With PET-MAD-S 1.6 (machine-learned potential), we obtain for orthorhombic CdAu4Na2S4 (No. 72) (remark: without LO-TO splitting) a highest Γ-point phonon frequency of 359 cm^-1.

Calculations on trigonal Te (No. 152) with PBEsol (remark: without LO-TO splitting) yield a highest Γ-point phonon frequency of 125 cm^-1. When it is measured, the highest zone-centre phonon is 140 cm⁻¹ (trigonal, 300 K, Raman scattering).

Calculations on cubic Mg2Sb (No. 225) with PBE (remark: without LO-TO splitting) yield a highest Γ-point phonon frequency of 173 cm^-1.

Calculations on trigonal BeBaS2 (No. 156) with PET-OMat-S+D3(BJ) (machine-learned potential) (remark: without LO-TO splitting) yield a highest Γ-point phonon frequency of 575 cm^-1.